Computed values

HSE06 predicts that K₂Pt₅Br₁₂ (space group P1̄) has a calculated smallest direct band-gap energy Eg,dir of 2.47 eV. HSE06 predicts that Tl₅Tm₂Bi₃Te₁₀ (space group Cmcm) (remark: 4f levels left out) has a calculated smallest direct band-gap energy Eg,dir of 1.38 eV. r²SCAN+U gives Cd₂FeO₄ (space group C2/c) a calculated smallest direct band-gap energy Eg,dir of 0.76 eV. HSEsol gives MgZn₂P₂ (space group P4₂/nmc) a calculated smallest direct band-gap energy Eg,dir of 1.81 eV, a crystallographic density Dx of 3.78 g/cc and an E_compound − E_competing phases of 45 meV atom⁻¹. r²SCAN+U predicts that NaCrPO₄ (space group Fdd2) has a calculated smallest direct band-gap energy Eg,dir of 2.73 eV. HSEsol gives CsBeAuS2 (space group Fmmm) a calculated smallest direct band-gap energy Eg,dir of 3.23 eV, a calculated E_gap with SO coupling of 2.77 eV, a crystallographic density Dx of 5.45 g/cc and an E_compound − E_competing phases of 39 meV atom⁻¹. r²SCAN+U gives K₂MnV₂O₇ (space group R3̄m) a calculated smallest direct band-gap energy Eg,dir of 2.54 eV. r2SCAN gives LiH₃F₄ (space group Cmc2₁) a calculated smallest direct band-gap energy Eg,dir of 8.78 eV. r²SCANh predicts that CsAuO₂ (space group Immm) has a calculated smallest direct band-gap energy Eg,dir of 3.28 eV, a crystallographic density Dx of 6.12 g/cc and an E_compound − E_competing phases of -118 meV atom⁻¹. HSE06 gives CoMnF₆ (space group R3̄) a calculated smallest direct band-gap energy Eg,dir of 3.69 eV and a crystallographic density Dx of 3.74 g/cc. HSE06 predicts that Na₃BO₃ (trisodium orthoborate) (space group P6₃/m) has a calculated smallest direct band-gap energy Eg,dir of 4.48 eV. PBE predicts that Tl₂TiO₃ (space group P2₁/m) has a calculated smallest direct band-gap energy Eg,dir of 2.31 eV. PBE predicts that orthorhombic perovskite erbium orthoaluminate (remark: 4f levels left out) has a calculated smallest direct band-gap energy Eg,dir of 5.84 eV. HSE06 gives Ac₃Cu₃Sb₄ (space group I4̄3d) a calculated smallest direct band-gap energy Eg,dir of 0.67 eV. r²SCAN+U gives K2MnFeF6 (space group Immm) a calculated smallest direct band-gap energy Eg,dir of 3.06 eV. r²SCAN+U predicts that MnSb2O6 (space group P-31m) has a calculated smallest direct band-gap energy Eg,dir of 2.09 eV. As measured, MnSb2O6 (P321) has a band gap of 1.78 eV (nanostructure, photoacoustic spectroscopy). HSE06 gives LuOF (lutetium oxide fluoride) (space group P4/nmm) a calculated smallest direct band-gap energy Eg,dir of 4.71 eV. r2SCAN predicts that Ba2Ca(BO3)2 (space group C2/m) has a calculated smallest direct band-gap energy Eg,dir of 4.81 eV. HSE06 gives TlCuS (space group Pnma) a calculated smallest direct band-gap energy Eg,dir of 1.52 eV. HSE06 gives Rb₂TlLuBr₆ (space group Fm3̄m) a calculated smallest direct band-gap energy Eg,dir of 4.40 eV. r2SCAN gives TlVO₃ (thallium(I) metavanadate) (space group Pbcm) a calculated smallest direct band-gap energy Eg,dir of 3.15 eV. HSE06 predicts that SbTeI (space group Pnma) has a calculated smallest direct band-gap energy Eg,dir of 1.62 eV. r2SCAN predicts that Cu₇O₆ (space group R3̄m) has a calculated smallest direct band-gap energy Eg,dir of 0.30 eV. r²SCAN+U gives Mn₂F₇ (space group P1̄) a calculated smallest direct band-gap energy Eg,dir of 0.21 eV. HSE06 predicts that HgAu₂SnSe₄ (space group I222) has a calculated smallest direct band-gap energy Eg,dir of 1.39 eV. HSE06 gives BaLu₂S₄ (space group Pnma) a calculated smallest direct band-gap energy Eg,dir of 2.60 eV, a crystallographic density Dx of 5.90 g/cc and an E_compound − E_competing phases of -71 meV atom⁻¹. Experimentally, it has a density of 5.99 g/cm³ (CaFe2O4 type, X-ray density). HSE06 gives KSrI₃ (space group Pnma) a calculated smallest direct band-gap energy Eg,dir of 5.01 eV. HSE06 predicts that CaPr₂S₄ (space group I4̄2d) (remark: 4f levels left out) has a calculated smallest direct band-gap energy Eg,dir of 2.94 eV. r2SCAN predicts that LiAgO₂ (space group C2/m) has a calculated smallest direct band-gap energy Eg,dir of 1.18 eV. HSE06+D3 gives RbNbSe₂ (space group P6₃/mmc) a calculated smallest direct band-gap energy Eg,dir of 1.60 eV, a crystallographic density Dx of 6.26 g/cc and an E_compound − E_competing phases of 15 meV atom⁻¹. r²SCAN+rVV10 predicts that Li₃B₂Cl₉ (space group C2) has a calculated smallest direct band-gap energy Eg,dir of 5.48 eV. HSE06 predicts that Ba2EuBiO6 (space group R-3) has a calculated smallest direct band-gap energy Eg,dir of 3.33 eV and a crystallographic density Dx of 7.54 g/cc.